We ran r²SCAN+rVV10 on Tl2MnSiS4 (space group P-1, No. 2) and found that its heat of formation is -0.8 eV per atom.

When zinc on the germanium site (ZnGe) in stannite Cu2ZnGeSe4 is calculated with HSE06 hybrid DFT (remark: further charges may be stable), the transition level ε(2-/-) measured from the VBM is 0.42 eV and the transition level ε(2-/-) measured down from the CBM is 0.50 eV.

In experiments on CuP2 (P21/c), the band gap is 1.51 eV (optical absorption edge at room temperature). When CuP2 (copper phosphide) (space group P21/c, No. 14) (structure relaxed at the r²SCAN level) is calculated with G0W0@r²SCAN, the calculated band gap is 1.4 eV.

We ran r²SCAN+rVV10 on SrSn3Se4 (strontium tin selenide) (space group Pm, No. 6) and found that its single-axis rms displacement u_rms (Sr, 298 K) is 0.113 angstrom, its single-axis rms displacement u_rms (Sn, 298 K) is 0.139 angstrom and its single-axis rms displacement u_rms (Se, 298 K) is 0.113 angstrom.

When CeEuCoH6 (space group F-43m) is calculated with r2SCAN meta-GGA, the magnitude of CQ(Co) is 4.40 MHz, the frequency of the uppermost Co NQR line is 0.944 MHz, the EFG tensor eigenvalue Vzz for H is 0.34 ×10²¹ V/m², the EFG asymmetry parameter η at the H site is 0.12, the magnitude of CQ(H) is 0.024 MHz and the frequency of the uppermost H NQR line is 0.018 MHz.

When CaTi2IrO8 (calcium titanium iridium oxide) (space group Cmmm, No. 65) is calculated with r²SCAN+SOC, the orbital moment μL of Ir for spins parallel to the c axis is -0.035 μB and the μ_orb of Ir (spins ∥ b) is -0.017 μB.

We ran r²SCAN with HSE06 band edges on a Ho/AlGaAs2(110) stack (remark: this method failed a lab check: a barrier's change between two contacts on one III–V crystal; this method failed a lab check: a barrier's change between two nitrides or other such compounds on Si or Ge; 4f levels left out) and found that its Schottky barrier Φn is 0.55 eV and its Schottky barrier Φp is 1.19 eV.

We ran r²SCAN+rVV10 and r²SCAN on ZnSiSb2 (space group I-42d) and found that its h⁺ polaron eff. mass is 0.21 mₑ.

We ran r2SCAN meta-GGA on Cs4Au2O (cesium gold oxide) (space group C2/m, No. 12) and found that its EFG tensor eigenvalue Vzz for Au is 4.00 ×10²¹ V/m², its EFG asymmetry parameter η at the Au site is 0.12, its magnitude of CQ(Au) is 52.9 MHz and its frequency of the uppermost Au NQR line is 26.5 MHz.

We ran r²SCAN+rVV10 on Cs2CeAu2Se4 (cesium cerium gold selenide) (space group C2/m, No. 12) and found that its EFG tensor eigenvalue Vzz for Au is 23.4 ×10²¹ V/m² and its EFG asymmetry parameter η at the Au site is 0.17.

Experimentally, MgCu2 (Fd-3m) has a C44 of 42.3 GPa. When MgCu2 (space group Fd-3m) is calculated with AM05, the elastic modulus C33 is 146 GPa, the elastic modulus C44 is 50.5 GPa and the elastic modulus C66 is 50.5 GPa.

We ran r²SCAN+SOC on LaMnCuSi2 (lanthanum manganese copper silicide) (space group I-4m2, No. 119) and found that its orbital moment μL of Mn for spins parallel to the c axis is 0.005 μB and its local orbital moment on Mn for spin quantisation along the a axis is 0.008 μB.

When holes in Ba2RhTeO6 (space group R-3m, No. 166) is calculated with HSE06+SOC, the highest power factor normalised by the relaxation time at 300 K is 12 ×10¹⁰ W/(m K² s), the highest power factor normalised by the relaxation time at 600 K is 22 ×10¹⁰ W/(m K² s) and the highest power factor normalised by the relaxation time at 900 K is 31 ×10¹⁰ W/(m K² s).

We ran r²SCAN with HSE06 band edges on a rubidium self-interstitial (Rb_i) in RbTmP4O12 (space group P21/c, No. 14) (in the growth regime where the defect forms most readily) (remark: further charges may be stable) and found that its E_form (EF at midgap) is 1.94 eV.

When Li2BaIrCl8 (lithium barium iridium chloride) (space group P-1, No. 2) is calculated with r²SCAN+rVV10 shifted to the HSE06 gap, the index of refraction n for 589 nm light is 1.57 and the direct-transition absorption coefficient α(589 nm) is 8.7 per μm.

When SrIn2N2 (space group P63/mmc) is calculated with r²SCAN+SOC (remark: The undoped crystal's own electrons and holes change the coefficient by 10 μV/K or more up to 10¹⁹ per cm³ at 900 K, and the second set's often at heavier doping and lower temperature too. Those values hang on the gap, and on giving electrons and holes the same relaxation time. r2SCAN usually makes a gap too narrow. HSE06 gives these bands a gap of 1.12 eV), the undoped thermopower at 300 K with ∇T along a is -953 μV/K and the thermoelectric power of the undoped crystal parallel to the c axis at 900 K is -84 μV/K.

We ran r2SCAN meta-GGA on La5Ir2Ge5 (lanthanum iridium germanide) (space group C2/m, No. 12) and found that its EFG tensor eigenvalue Vzz for Ir is 37.8 ×10²¹ V/m², its EFG asymmetry parameter η at the Ir site is 0.27, its magnitude of CQ(Ir) is 746 MHz and its frequency of the uppermost Ir NQR line is 378 MHz.

When zinc-blende ZnO is calculated with r2SCAN meta-GGA, the differential Raman cross section per unit volume of the strongest line is 6.2 ×10⁻⁹ per cm per sr and the total Raman scattering efficiency is 6.2 ×10⁻⁹ per cm per sr.

When intermetallic ScFe2Pd9 (space group P4/mmm, No. 123) is calculated with r²SCAN+SOC, the MCA constant is -0.067 MJ/m³ and the magnetocrystalline anisotropy (MCA) is -0.037 meV per magnetic atom.

When CsCl-type CsAu (space group Pm-3m, No. 221) is calculated with HSE06+SOC, the S_undoped(600 K) is 55 μV/K.

We ran r²SCAN with HSE06 band edges on F on O's site in Ag2W2O7 (space group P-1) (site 2i at 0.17 0.51 0.7, in equilibrium with the phases into which the crystal would decompose) (remark: further charges may be stable) and found that its ΔEf(q = +1) with the Fermi energy at the VBM is -0.78 eV.

We ran r²SCAN+rVV10 on BaAg2SiSe2S2 (space group C2, No. 5) and found that its root-mean-square displacement of sulfur atoms along a at 298 K is 0.099 angstrom, its root mean square displacement (RMSD) of S along the crystallographic b axis at 298 K is 0.121 angstrom and its rms displacement of S along c at 298 K is 0.108 angstrom.

When Sr2PtSn6 (space group P-3m1) is calculated with r2SCAN meta-GGA, the EFG tensor eigenvalue Vzz for Pt is -10.3 ×10²¹ V/m² and the EFG asymmetry parameter η at the Pt site is 0.00.

When Ce2OsRhAs2O2 (space group P-4m2, No. 115) is calculated with r2SCAN meta-GGA, the saturation magnetisation μ_0M_s is 0.16 T and the spin polarisation at the Fermi level is 56 %.